zinc-blende gallium nitride (space group F-43m, cubic), -1.2% biaxial strain in the (001) plane; Stillinger-Weber (force field); strain energy Es: 3.423 meV per atom; mean in-plane stress σ∥ (positive = tensile): -4.013 GPa
cuprous oxide (space group Pn-3m, cubic), +1.2% biaxial strain in the (001) plane; DFT (PBEsol) (remark: without LO-TO splitting); highest optical phonon frequency at Γ: 663 cm-1; vs observed: unstrained Cu2O (Pn-3m): highest zone-centre phonon = 79 meV (Γ4- (Γ15-) mode)
ScCu2GaO4 (space group P-3m1), at 3 GPa; MACE-MPA-0+D3(BJ) (machine-learned potential); cell volume per atom: 11.8 Å3/atom
Si2CGe (space group P3m1, trigonal), at 4 GPa; rev-vdW-DF2; electronic DOS in a window of about ±0.2 eV centered on the Fermi energy: 0.262 states/eV per atom; mean carrier speed at the Fermi energy: 6.092 10⁵ m/s
ordered Ge0.5Si0.5O2 (space group Cm, monoclinic), -3% biaxial strain in the (100) plane; PET-MAD-S 1.6 (machine-learned potential); cell volume per atom: 17.8 Å3/atom
BiRuO3 (space group R3m, rhombohedral), on the lattice of BiAlO3; LDA+U (remark: doubtful); magnetic moment per atom: 0.00 μB/atom
Mn3Ga (space group Pm-3n, cubic), +1% uniaxial strain along [111], other dimensions held; r2SCAN meta-GGA (remark: doubtful); strain energy Es: 0.690 meV per atom; stress along the uniaxial loading direction (positive for tension): 1.610 GPa
Y2InGaSe6 (space group P-3m1, trigonal); DFT (PBE); cell volume per atom: 29.8 Å3/atom
TaRuCoAl (space group P4mm, tetragonal); r2SCAN meta-GGA; elastic stiffness c13: 137.6 GPa; elastic stiffness c33: 408.4 GPa; elastic stiffness c44: 92.39 GPa; νH: 0.303; longitudinal sound velocity vl (polycrystalline): 5.702 km/s; transverse acoustic velocity vT in polycrystalline form: 3.032 km/s
magnesium germanium nitride (space group P3m1, trigonal); PBE+D3(BJ) (remark: without LO-TO splitting); highest optical phonon frequency at Γ: 809 cm-1
ordered GaP0.4As0.6 (space group R3m, rhombohedral), +0.75% uniaxial strain along [11-20]; DFT (PBEsol); ⟨ε⊥⟩: -0.172 %
NaY2FeO6 (space group R-3, rhombohedral), -1.5% uniaxial strain along [0001]; mBJ; magnetic moment per atom: 0.30 μB/atom
Ge3C (space group P63mc, hexagonal); PET-OMat-S (machine-learned potential); formation energy from the elements: 0.56 eV/atom
LaPt2GeSi (space group Pmm2, orthorhombic), +4.5% biaxial strain in the (100) plane; PET-OMat-S (machine-learned potential); strain energy Es: 40.53 meV per atom; mean in-plane stress σ∥ (positive = tensile): 7.122 GPa
CoFe (space group Amm2, orthorhombic); r2SCAN meta-GGA (remark: doubtful: it includes the strain energy of another functional's geometry); formation energy from the elements: -0.12 eV/atom
BaPbSn2O6 (space group P4/mmm); MACE-MPA-0 (machine-learned potential); formation energy from the elements: -1.92 eV/atom
Cs2MnI6O18 (space group R-3); PBE+U; magnetic moment per atom: 0.11 μB/atom
In2ScAlN4 (space group Cm, monoclinic), -1% uniaxial strain along [100]; WC; cell volume per atom: 13.9 Å3/atom
rutile SnO2 (space group P42/mnm), +3% uniaxial strain along [001], other dimensions held; DFT-LDA; minimum optical phonon frequency ω_min at the Γ point (imaginary modes negative): 85.74 cm-1
Bi2Te2S (space group R-3m, rhombohedral), +2.4% biaxial strain in the (0001) plane; PET-OMAD-S+D3(BJ) (machine-learned potential); cell volume per atom: 29.2 Å3/atom; vs observed: unstrained Bi2Te2S (R-3m): volume = 32.29 Å³/atom (diffraction)
rock-salt NbC (space group Fm-3m); WC; electronic DOS in a window of about ±0.2 eV centered on the Fermi energy: 0.363 states/eV per atom; mean carrier speed at the Fermi energy: 8.131 10⁵ m/s
CsCl-type NiGa; DFT (PBEsol) (remark: without LO-TO splitting); highest optical phonon frequency at Γ: 212 cm-1
Sr2ZrTiO6 (space group I4/m), -0.5% uniaxial strain along [001]; HSE03; computed band gap Eg: 3.92 eV
LaFeAl2O6 (space group Fm-3m, cubic); r2SCAN meta-GGA (remark: not the ground state); magnetic moment per atom: 0.50 μB/atom
tantalum phosphide (space group I41md, tetragonal); PET-MAD-S 1.6 (machine-learned potential); incompressibility: 168 GPa; vs observed: bulk modulus = 225 GPa (synchrotron XRD in a diamond anvil cell)
Zr2SSe2Te (space group P3m1, trigonal), +1% uniaxial strain along [1-100]; DFT (PBEsol); electronic DOS in a window of about ±0.4 eV centered on the Fermi energy: 0.467 states/eV per atom
L10 iron palladium, at 2.5 GPa; PET-OMat-S (machine-learned potential) (remark: without LO-TO splitting); highest optical phonon frequency at Γ: 259 cm-1
4H-silicon carbide, -2.4% uniaxial strain along [0001]; GFN1-xTB (tight binding) (remark: without LO-TO splitting); highest optical phonon frequency at Γ: 794 cm-1; vs observed: unstrained SiC (3-layer polytype, F-43m): highest zone-centre phonon = 795 cm⁻¹ (Raman)
ordered RuCl1.5Br1.5 (space group Pm, monoclinic); PBE+D3(BJ) (remark: doubtful); electronic DOS in a window of about ±0.4 eV centered on the Fermi energy: 0.582 states/eV per atom
Ti3CrN4 (space group Pm-3m, cubic); HSE06 hybrid DFT; magnetic moment per atom: 0.32 μB/atom
Y3SiN4Br (space group P-43m), +3% shear strain between [110] and [001]; PET-MAD-S 1.6 (machine-learned potential); strain energy Es: 2.367 meV per atom; shearing stress: 1.526 GPa
Sn5MgO6 (space group P4mm, tetragonal); DFT-LDA; CBM effective mass: 0.32 m_0